Computed values

According to G0W0 from r2SCAN, cubic dysprosium sesquioxide (at the r2SCAN geometry) (remark: 4f levels left out) has a calculated least direct gap of 6.10 eV. When it is measured, the band gap is 5.0 eV.
At the r2SCANh level, δ-NaAsSe2 shows a calculated least direct gap of 1.82 eV. When NaAsSe2 (Pc) is measured, the band gap is 1.75 eV (powder, optical absorption edge).
At the HSEsol level, crednerite (CuMnO2) shows a calculated least direct gap of 2.63 eV.
According to G0W0 from r2SCAN, SnGeS3 (P2_1/c) (using the r2SCAN-rVV10 relaxed structure) has a calculated least direct gap of 2.70 eV. In experiments on it, the band gap is 2.23 eV.
According to HSE06+D3, Ag2VI3O11 (Pbca) has a calculated least direct gap of 2.53 eV.
According to DFT-PBE, orthorhombic tritantalum pentanitride has a calculated least direct gap of 1.48 eV.
At the r2SCAN0 level, K2S (Fm-3m) shows a calculated least direct gap of 4.37 eV.
According to G0W0 from r2SCAN, orthorhombic palladium diselenide (at the r2SCAN geometry) has a calculated least direct gap of 1.38 eV.